In1 Re1 Zr2 in P4/mmm / r2SCAN / mean linear thermal expansion at 300 K in the full quasi-harmonic approximation by r2SCAN 9.3 10⁻⁶/K / share of the positive part of the expansion at 300 K that modes with a negative Grüneisen parameter cancel, by r2SCAN 0.00 % / lowest thermal expansion in any direction at 300 K by r2SCAN 2.3 10⁻⁶/K / highest thermal expansion in any direction at 300 K by r2SCAN 21.6 10⁻⁶/K
L12 YIn3 / r2SCAN+rVV10 / mean linear thermal expansion at 300 K in the full quasi-harmonic approximation by r2SCAN 18.8 10⁻⁶/K / share of the positive part of the expansion at 300 K that modes with a negative Grüneisen parameter cancel, by r2SCAN 0.00 % [lab value: linear thermal expansion coefficient 18.2 10⁻⁶/K (293 K, X-ray diffraction)]
scheelite SrWO4 in I41/a / r2SCAN / mean linear thermal expansion at 300 K in the full quasi-harmonic approximation by r2SCAN 12.8 10⁻⁶/K / share of the positive part of the expansion at 300 K that modes with a negative Grüneisen parameter cancel, by r2SCAN 1 % [lab value: linear thermal expansion coefficient 18.78 10⁻⁶/K (along c, 303.15 to 773.15 K, dilatometry)]
L12 Ni3Cu / r2SCAN / mean linear thermal expansion at 300 K in the full quasi-harmonic approximation by r2SCAN 12.9 10⁻⁶/K / share of the positive part of the expansion at 300 K that modes with a negative Grüneisen parameter cancel, by r2SCAN 0.00 %
Li1 N5 Ti4 in I4/m / r2SCAN / mean linear thermal expansion at 300 K in the full quasi-harmonic approximation by r2SCAN 9.6 10⁻⁶/K / share of the positive part of the expansion at 300 K that modes with a negative Grüneisen parameter cancel, by r2SCAN 0.00 %
Rh2NbGa in I4/mmm / r2SCAN+rVV10 / mean linear thermal expansion at 300 K in the full quasi-harmonic approximation by r2SCAN 9.1 10⁻⁶/K / share of the positive part of the expansion at 300 K that modes with a negative Grüneisen parameter cancel, by r2SCAN 0.00 %
MnCo in Pm-3m / r2SCAN / mean linear thermal expansion at 300 K in the full quasi-harmonic approximation by r2SCAN 9.4 10⁻⁶/K / share of the positive part of the expansion at 300 K that modes with a negative Grüneisen parameter cancel, by r2SCAN 0.00 %
Ge5 Y3 in Fdd2 / r2SCAN / mean linear thermal expansion at 300 K in the full quasi-harmonic approximation by r2SCAN 15.5 10⁻⁶/K / share of the positive part of the expansion at 300 K that modes with a negative Grüneisen parameter cancel, by r2SCAN 0.00 %
Al4 Bi2 O9 in Pbam / r2SCAN / mean linear thermal expansion at 300 K in the full quasi-harmonic approximation by r2SCAN 4.6 10⁻⁶/K / share of the positive part of the expansion at 300 K that modes with a negative Grüneisen parameter cancel, by r2SCAN 6 %
N1 Ti2 Zr1 in Cmmm / r2SCAN / mean linear thermal expansion at 300 K in the full quasi-harmonic approximation by r2SCAN 6.0 10⁻⁶/K / share of the positive part of the expansion at 300 K that modes with a negative Grüneisen parameter cancel, by r2SCAN 0.00 %
Hf1 N2 Ti1 in R-3m / r2SCAN+rVV10 / mean linear thermal expansion at 300 K in the full quasi-harmonic approximation by r2SCAN 6.9 10⁻⁶/K / share of the positive part of the expansion at 300 K that modes with a negative Grüneisen parameter cancel, by r2SCAN 0.00 %
Ir1 Si1 Ti1 in Pnma / r2SCAN / mean linear thermal expansion at 300 K in the full quasi-harmonic approximation by r2SCAN 7.8 10⁻⁶/K / share of the positive part of the expansion at 300 K that modes with a negative Grüneisen parameter cancel, by r2SCAN 0.00 %
Ga1 N2 Ti3 in P63/mmc / r2SCAN / mean linear thermal expansion at 300 K in the full quasi-harmonic approximation by r2SCAN 8.3 10⁻⁶/K / share of the positive part of the expansion at 300 K that modes with a negative Grüneisen parameter cancel, by r2SCAN 0.00 %
Mo3 Rh1 Ta4 in Pmmm / r2SCAN / mean linear thermal expansion at 300 K in the full quasi-harmonic approximation by r2SCAN 5.8 10⁻⁶/K / share of the positive part of the expansion at 300 K that modes with a negative Grüneisen parameter cancel, by r2SCAN 0.00 %
As4 Ga2 Si1 Zn1 in I-42m / r2SCAN+rVV10 / mean linear thermal expansion at 300 K in the full quasi-harmonic approximation by r2SCAN 6.3 10⁻⁶/K / share of the positive part of the expansion at 300 K that modes with a negative Grüneisen parameter cancel, by r2SCAN 7 %
Ho1 In1 in Pm-3m / r2SCAN / mean linear thermal expansion at 300 K in the full quasi-harmonic approximation by r2SCAN 16.2 10⁻⁶/K / share of the positive part of the expansion at 300 K that modes with a negative Grüneisen parameter cancel, by r2SCAN 0.00 %
GaAl2P3 in Cc / r2SCAN / mean linear thermal expansion at 300 K in the full quasi-harmonic approximation by r2SCAN 4.0 10⁻⁶/K / share of the positive part of the expansion at 300 K that modes with a negative Grüneisen parameter cancel, by r2SCAN 17 %
Hf1 N4 Y3 in Cmmm / r2SCAN / mean linear thermal expansion at 300 K in the full quasi-harmonic approximation by r2SCAN 8.1 10⁻⁶/K / share of the positive part of the expansion at 300 K that modes with a negative Grüneisen parameter cancel, by r2SCAN 0.00 %
Th in Fm-3m / r2SCAN / mean linear thermal expansion at 300 K in the full quasi-harmonic approximation by r2SCAN 12.5 10⁻⁶/K / share of the positive part of the expansion at 300 K that modes with a negative Grüneisen parameter cancel, by r2SCAN 0.00 % [lab value: linear thermal expansion coefficient 11 10⁻⁶/K (298 K, CRC Handbook value)]
Eu1 K2 O8 P1 W1 in Ibca / r2SCAN / mean linear thermal expansion at 300 K in the full quasi-harmonic approximation by r2SCAN 12.7 10⁻⁶/K / share of the positive part of the expansion at 300 K that modes with a negative Grüneisen parameter cancel, by r2SCAN 4 %
Sr2ScSbO6 in P21/c / r2SCAN / mean linear thermal expansion at 300 K in the full quasi-harmonic approximation by r2SCAN 9.0 10⁻⁶/K / share of the positive part of the expansion at 300 K that modes with a negative Grüneisen parameter cancel, by r2SCAN 0.00 %
Mg1 Ru2 Sc3 in P4/mmm / r2SCAN / mean linear thermal expansion at 300 K in the full quasi-harmonic approximation by r2SCAN 10.2 10⁻⁶/K / share of the positive part of the expansion at 300 K that modes with a negative Grüneisen parameter cancel, by r2SCAN 0.00 % / lowest thermal expansion in any direction at 300 K by r2SCAN 7.1 10⁻⁶/K / highest thermal expansion in any direction at 300 K by r2SCAN 15.0 10⁻⁶/K
Ba1 La2 O4 in Fd-3m / r2SCAN+rVV10 / mean linear thermal expansion at 300 K in the full quasi-harmonic approximation by r2SCAN 6.7 10⁻⁶/K / share of the positive part of the expansion at 300 K that modes with a negative Grüneisen parameter cancel, by r2SCAN 18 %
AlHf3N2 in P63/mmc / r2SCAN / mean linear thermal expansion at 300 K in the full quasi-harmonic approximation by r2SCAN 7.3 10⁻⁶/K / share of the positive part of the expansion at 300 K that modes with a negative Grüneisen parameter cancel, by r2SCAN 0.00 %
GaSn2Bi in I-42d / r2SCAN+rVV10 / mean linear thermal expansion at 300 K in the full quasi-harmonic approximation by r2SCAN 6.2 10⁻⁶/K / share of the positive part of the expansion at 300 K that modes with a negative Grüneisen parameter cancel, by r2SCAN 29 %
C2 Lu1 Nb1 in R-3m / r2SCAN / mean linear thermal expansion at 300 K in the full quasi-harmonic approximation by r2SCAN 8.3 10⁻⁶/K / share of the positive part of the expansion at 300 K that modes with a negative Grüneisen parameter cancel, by r2SCAN 0.00 %
La2Zr2O7 pyrochlore / r2SCAN / mean linear thermal expansion at 300 K in the full quasi-harmonic approximation by r2SCAN 10.5 10⁻⁶/K / share of the positive part of the expansion at 300 K that modes with a negative Grüneisen parameter cancel, by r2SCAN 0.00 % [lab value: linear thermal expansion coefficient 8.816 10⁻⁶/K (polycrystal, 98.75% dense, 295 to 1473 K, dilatometry)]
Ge1 N2 Ti3 in P63/mmc / r2SCAN / mean linear thermal expansion at 300 K in the full quasi-harmonic approximation by r2SCAN 9.5 10⁻⁶/K / share of the positive part of the expansion at 300 K that modes with a negative Grüneisen parameter cancel, by r2SCAN 0.00 %
alpha-Ta2C in P-3m1 / r2SCAN / mean linear thermal expansion at 300 K in the full quasi-harmonic approximation by r2SCAN 4.5 10⁻⁶/K / share of the positive part of the expansion at 300 K that modes with a negative Grüneisen parameter cancel, by r2SCAN 0.00 % [lab value: linear thermal expansion coefficient 7.8 10⁻⁶/K]
CrSi2-type NbGe2 / r2SCAN / mean linear thermal expansion at 300 K in the full quasi-harmonic approximation by r2SCAN 10.1 10⁻⁶/K / share of the positive part of the expansion at 300 K that modes with a negative Grüneisen parameter cancel, by r2SCAN 0.00 %
Cd2SnSiAs4 in I-4 / r2SCAN+rVV10 / mean linear thermal expansion at 300 K in the full quasi-harmonic approximation by r2SCAN 5.4 10⁻⁶/K / share of the positive part of the expansion at 300 K that modes with a negative Grüneisen parameter cancel, by r2SCAN 24 % / lowest thermal expansion in any direction at 300 K by r2SCAN 1.8 10⁻⁶/K / highest thermal expansion in any direction at 300 K by r2SCAN 6.9 10⁻⁶/K
ZrNb3C4 in R-3m / r2SCAN+rVV10 / mean linear thermal expansion at 300 K in the full quasi-harmonic approximation by r2SCAN 6.8 10⁻⁶/K / share of the positive part of the expansion at 300 K that modes with a negative Grüneisen parameter cancel, by r2SCAN 0.00 %